Calculations on In2SbSe (110) (P4/mmm) with r2SCAN yield a r2SCAN E_ads(H2O, molecular) of -0.32 eV.

Calculations on Ti3IrN (110) (Cmcm) with r2SCAN yield a surface energy γ of 2.49 J m-2.

Calculations on silicon disulfide (P21/c) with r²SCAN+rVV10 yield a bulk modulus B_0 of 19 GPa.

With the study of a defect (r²SCAN, against HSE06's band edges), we obtain for Li_Zn in BeZnSi2As4 (I-4) a defect formation enthalpy at mid-gap E_F under the growth conditions most favourable to the defect of 0.31 eV and a defect formation energy E_f (most stable site, E_F at mid-gap, growth conditions favoring the defect) of 0.31 eV.

With r2SCAN, we obtain for the (0001) surface of Hf2Rh3Cd (P-3m1) (slab: large) a r2SCAN-calculated adsorption energy E_ads for H2O of -0.73 eV, a r2SCAN-calculated adsorption energy E_ads for NH3 of -0.98 eV and a ΔE_ad(H2O) − ΔE_ad(NH3) from DFT with r²SCAN of 0.246 eV.

Calculations on Sr2WO5 (001) (Pnma) (atoms: as cut) with band alignment in G0W0 (on r²SCAN's bands) yield a G₀W₀ ionisation potential (IP) of 4.51 eV and an electron affinity from one-shot GW of -0.41 eV.

Calculations on Ba3La4O9 (Cc) with r2SCAN yield a calculated E_g of 4.10 eV.

With r2SCAN, we obtain for Pr2Ir3Al (10-11) (R-3m) a surface energy γ of 1.56 J m-2.

Calculations on Ga2GeS4 (C2/m) with a search for surface states (r²SCAN) (remark: a learned potential puts a cut that couldn't be used 0.13 J/m² lower; the crystal distorts in a learned potential) yield a calculated band gap narrowing due to unoccupied surface states of 0.00 eV, a calculated in-gap extent of occupied surface states above the bulk VBM of 0.00 eV and a calculated combined extension of occupied and unoccupied surface states into the gap of 0.00 eV.

With r2SCAN, we obtain for Sc3V2Si3 (11-22) (P63/mcm) a surface energy γ of 1.72 J m-2.

Calculations on BiScO4 (Cmmm) with r²SCAN+rVV10 yield a formation energy per atom of -2.20 eV atom⁻¹.

Calculations on titanium(II) sulfide (P-6m2) with LDA yield a bulk modulus B_0 of 168 GPa.

Calculations on MgO (F-43m) (no spin) with r2SCAN yield an atomic volume of 11.9 A^3/atom. In experiments on MgO (Fm-3m), the volume is 9.33 Å³/atom (298 K, diffraction).

Calculations on A15 Nb3Bi (110) with r2SCAN yield a surface energy γ of 1.85 J m-2.

Calculations on β-GaS (P63/mmc) with the Wannier-Mott model (on r²SCAN's masses and permittivity) (remark: by the Wannier-Mott model) yield a calculated exciton binding energy included in the optical gap of 0.06 eV.

With r2SCAN, we obtain for Rb3SmF6 (P21/c) a bulk modulus B_0 of 30 GPa.